At the revPBE+D3 level, GdPdBi (F-43m) shows a lattice parameter a of 6.642 Å. Experimentally, it has a = 6.691 Å (300 K, powder X-ray diffraction).
According to DFT (r2SCAN), Ba2 Gd1 In1 Se5 (Cmc2₁, orthorhombic) has a lattice parameter a of 4.317 Å, a cell length b of 19.116 Å and a c-axis length of 13.470 Å. Measurements on it find a = 4.269, b = 18.79, c = 13.269 Å (153 K, diffraction, on the paper's own axes).
At the r2SCAN+rVV10 level, Mo4 O15 Y2 (P2₁/c, monoclinic) shows a lattice parameter a of 6.747 Å, a cell length b of 9.588 Å, a c-axis length of 10.484 Å and a β angle of 105.64 °. In experiments on it, a = 6.811, b = 9.583, c = 10.512 Å (monoclinic, single crystal, 293 K, single-crystal X-ray diffraction, on the paper's own axes).
According to r2SCAN0, Ce1 Pt1 (Cmcm, orthorhombic) has a lattice parameter a of 3.920 Å, a cell length b of 11.457 Å and a c-axis length of 4.390 Å. In the lab, Ce1 Pt1 (Cmcm) shows a = 3.884, b = 10.845, c = 4.516 Å (diffraction, on the paper's own axes).
At the hybrid DFT (HSE06) level, anglesite (PbSO4) (Pnma) shows a lattice parameter a of 8.521 Å, a cell length b of 5.488 Å and a c-axis length of 7.073 Å. In the lab, PbSO4 (Pnma) shows a = 8.48 Å (synchrotron powder XRD, on the paper's own axes).
At the DFT-PBEsol level, CsCl-type ScAu shows a lattice parameter a of 3.356 Å. Experimentally, ScAu (Pm-3m) has a = 3.369 Å (experimental lattice constant quoted from earlier work).
According to MS2, B1 Li1 O2 (P2₁/c, monoclinic) has a lattice parameter a of 5.778 Å, a cell length b of 4.344 Å, a c-axis length of 6.443 Å and a β angle of 114.00 °. In the lab, it shows a = 5.853, b = 4.346 Å (monoclinic, infinite BO2 chains, single crystal, P2_1/c setting, single-crystal XRD, on the paper's own axes).
According to hybrid DFT (HSE06), hexagonal CrH (P6₃/mmc, hexagonal) has a lattice parameter a of 2.924 Å and a c-axis length of 4.746 Å. Measurements on it find a = 2.727 Å (hcp).
At the vdW-DF3-opt2 level, KSi2P3 (C2/c) shows a lattice parameter a of 10.145 Å, a cell length b of 10.145 Å, a c-axis length of 20.976 Å and a β angle of 96.95 °.
According to hybrid DFT (HSE06), B2 YIr (Pm-3m) has a lattice parameter a of 3.409 Å. Experimentally, it has a = 3.4 Å.
At the r2SCAN+D3 level, B3 Ca4 La1 O10 (Cm, monoclinic) shows a lattice parameter a of 8.121 Å, a cell length b of 15.989 Å, a c-axis length of 3.614 Å and a β angle of 101.39 °. As measured, it has a = 8.168, b = 16.081, c = 3.63 Å (X-ray diffraction, on the paper's own axes).
At the DFT-PBE level, B2 ScAg (Pm3̄m, cubic) shows a lattice parameter a of 3.438 Å. Experiment gives ScAg (Pm-3m) a = 3.412 Å (CsCl type, 298 K).
At the r2SCAN0 level, AlB2-type YB₂ shows a lattice parameter a of 3.294 Å and a c-axis length of 3.851 Å. In experiments on it, a = 3.298 Å (AlB2 type).
According to BLYP, Cu1 Ga3 K2 Se6 (C2/c, monoclinic) has a lattice parameter a of 11.453 Å, a cell length b of 11.485 Å, a c-axis length of 21.470 Å and a β angle of 97.81 °.
According to RPBE, lillianite Pb₃Bi₂S₆ (remark: it relaxed far from the starting structure) has a lattice parameter a of 4.187 Å, a cell length b of 13.942 Å and a c-axis length of 21.210 Å. In the lab, Pb3Bi2S6 (Cmcm) shows a = 4.09, b = 13.58, c = 20.51 Å (diffraction, on the paper's own axes).
According to r2SCAN+rVV10, hexagonal close-packed Re has a lattice parameter a of 2.752 Å and a c-axis length of 4.452 Å. Experimentally, it has a = 2.761, c = 4.458 Å (hcp, 293 K).
According to revPBE, Ba5 In4 S7 Te4 (Imm2, orthorhombic) has a lattice parameter a of 4.463 Å, a cell length b of 40.403 Å and a c-axis length of 7.571 Å. In experiments on Ba5 In4 S7 Te4 (Imm2), a = 4.376, b = 39.11, c = 7.345 Å (293 K, diffraction, on the paper's own axes).
According to B3LYP, C1 Cr2 Ga1 (P6₃/mmc, hexagonal) has a lattice parameter a of 3.013 Å and a c-axis length of 12.734 Å. Measurements on it find a = 2.898, c = 12.651 Å (Cr2AlC type).
At the rVV10 level, YLF (LiYF₄) shows a lattice parameter a of 5.192 Å and a c-axis length of 10.827 Å. In the lab, it shows a = 5.175, c = 10.74 Å (scheelite type).
According to DFT-PBE, Ge1 P4 Rb4 S12 (C2/c, monoclinic) has a lattice parameter a of 12.918 Å, a cell length b of 8.406 Å, a c-axis length of 24.268 Å and a β angle of 101.68 °.
At the BEEF-vdW level, Fe1 P1 S3 (C2/m, monoclinic) shows a lattice parameter a of 6.032 Å, a cell length b of 10.268 Å, a c-axis length of 7.080 Å and a β angle of 105.29 °. In experiments on it, a = 5.947, b = 10.3, c = 6.722 Å (monoclinic C2/m layered, diffraction, on the paper's own axes).
According to SCAN, Li2In2GeSe6 (Cc) has a lattice parameter a of 12.831 Å, a cell length b of 7.513 Å, a c-axis length of 12.764 Å and a β angle of 109.86 °. In experiments on it, a = 12.723, b = 7.453, c = 12.67 Å (single crystal, 296 K, single-crystal diffraction, on the paper's own axes).
According to revPBE, delafossite CuGaO₂ has a lattice parameter a of 3.041 Å and a c-axis length of 17.425 Å. When it is measured, a = 3.028, c = 17.112 Å (diffraction).
At the rev-vdW-DF2 level, Eu2O2(SO4) (C2/c) shows a lattice parameter a of 13.672 Å, a cell length b of 4.224 Å, a c-axis length of 8.194 Å and a β angle of 107.87 °.